{"compound": "Ga2Cu2TiMg", "space_group": "P-3m1, no. 164", "method": "PET-OMAD-S (machine-learned potential)", "V/N [A^3/atom]": 14.9}
{"compound": "TaZrCN", "space_group": "R3m", "method": "optB88-vdW", "V/N [A^3/atom]": 11.7}
{"compound": "AlFe2Zr2", "space_group": "Immm, no. 71", "system": "[100] axis strained uniaxially by -3%", "method": "SevenNet-l3i5 (machine-learned potential)", "V/N [A^3/atom]": 16.1}
{"compound": "Ca2SiTe4", "space_group": "I-42m", "method": "r²SCAN", "electron band mass [m0]": 0.64}
{"compound": "Ti2WS5Te", "space_group": "P3m1, no. 156", "method": "rVV10+SOC", "electronic density of states near the Fermi level (within about 0.2 eV) [states/eV per atom]": 0.649, "largest on-site spin moment [Bohr magnetons]": 0.059, "largest absolute orbital contribution to an atom's magnetic moment [Bohr magnetons]": 0.005}
{"compound": "Ga4NP2Sb", "space_group": "P3m1, no. 156", "system": "[1-100] axis strained uniaxially by +1%", "method": "GGA-PBEsol", "electronic density of states near the Fermi level (within about 0.2 eV) [states/eV per atom]": 0.136, "strain energy Es [meV/atom]": 0.308, "applied uniaxial stress (σ > 0 for tension) [GPa]": 0.648}
{"compound": "SiGe", "space_group": "P3m1, no. 156", "system": "at 4.5 gigapascals", "method": "GGA-PBEsol", "lowest zone-centre optic mode frequency (negative when imaginary) [cm⁻¹]": 55.22}
{"compound": "Cu2Hf", "space_group": "I4/mmm, no. 139", "method": "HSE", "calculated Eg [eV]": 0.00}
{"compound": "Cd5S2Se3", "space_group": "Imm2, no. 44", "method": "PET-MAD-S 1.6 (machine-learned potential)", "V/N [A^3/atom]": 27.4}
{"compound": "Cd4SbAsCl2", "space_group": "I-4, no. 82", "method": "HSE", "ΔEf [eV/atom]": -0.51}
{"compound": "Na5H4Cl", "space_group": "Immm", "method": "r²SCAN", "remark": "without LO-TO splitting", "top zone-centre optical mode [cm⁻¹]": 865}
{"compound": "Sc9HfZr2", "space_group": "Immm", "method": "GGA-PBEsol", "polycrystalline longitudinal sound velocity [km s⁻¹]": 4.841, "shear sound speed (polycrystalline) [km s⁻¹]": 2.640, "θD from elastic constants [K]": 309.4}
{"compound": "Al3In5Sb8", "space_group": "Cm, no. 8", "method": "GGA-PBEsol", "ΔEf [eV/atom]": -0.08}
{"compound": "Zn2Cu2La", "space_group": "I4/mmm, no. 139", "method": "BEEF-vdW", "bulk modulus K [GPa]": 68}
{"compound": "rhombohedral potassium niobate", "space_group": "R3m, no. 160", "system": "ε_biax = +2% in the (11-20) plane", "method": "AM05", "V/N [A^3/atom]": 13.6, "observed": "unstrained KNbO3 (P4mm): volume 12.98 Å³/atom (diffraction)"}
{"compound": "α-tin monosulfide", "system": "at 4.5 gigapascals", "method": "r²SCAN", "unit-cell edge length a [Å]": 10.92, "unit-cell parameter b [Å]": 3.926, "c-axis lattice parameter [Å]": 4.222, "crystallographic density Dx [g cm⁻³]": 5.534, "mean NN distance [Å]": 2.610, "distance from tin to the closest atom in its first coordination shell [Å]": 2.610, "observed": "SnS (Pnma): a = 11.32, b = 4.05, c = 4.242 Å (diffraction, on the paper's own axes); SnS (orthorhombic, Pnma) at ambient pressure: density 5.08 g/cm³"}
{"compound": "ZnMgSi2Sb4", "space_group": "I-4, no. 82", "method": "rev-vdW-DF2", "remark": "doubtful: it includes the strain energy of another functional's geometry", "ΔEf [eV/atom]": 0.03}
{"compound": "CdMg3TeS3", "space_group": "R3m, no. 160", "system": "[11-20] axis strained uniaxially by -1%", "method": "SCAN+rVV10", "V/N [A^3/atom]": 25.2}
{"compound": "Ni2HfLaGe2", "space_group": "P-3m1, no. 164", "method": "GGA-PBEsol", "basal-plane ρλ [10⁻¹⁶ Ω m²]": 18.97, "product of resistivity and electron mean free path along the c direction [10⁻¹⁶ Ω m²]": 15.22, "Poisson's ratio νH in the Hill approximation": 0.272, "polycrystalline longitudinal sound velocity [km s⁻¹]": 4.792, "shear sound speed (polycrystalline) [km s⁻¹]": 2.680, "θD from elastic constants [K]": 340.6}
{"compound": "Ti2WC2Si", "space_group": "P6_3/mmc, no. 194", "method": "GGA-PBEsol", "ΔEf [eV/atom]": -0.65}
{"compound": "AlPtPd2", "space_group": "P4/mmm, no. 123", "method": "MS-B86bl", "V/N [A^3/atom]": 14.4}
{"compound": "Sc2Se3 (scandium(III) selenide)", "space_group": "Immm, no. 71", "system": "[010] axis strained uniaxially by +1%", "method": "LAK", "calculated Eg [eV]": 1.31, "observed": "unstrained Sc2Se3 (Fddd): band gap 2.13 eV"}
{"compound": "AlInPAs", "space_group": "P-4m2, no. 115", "method": "PET-OMAD-S (machine-learned potential)", "ΔEf [eV/atom]": -0.33}
{"compound": "La4PAsSb2", "space_group": "P2/m", "method": "HSE", "ΔEf [eV/atom]": -1.64}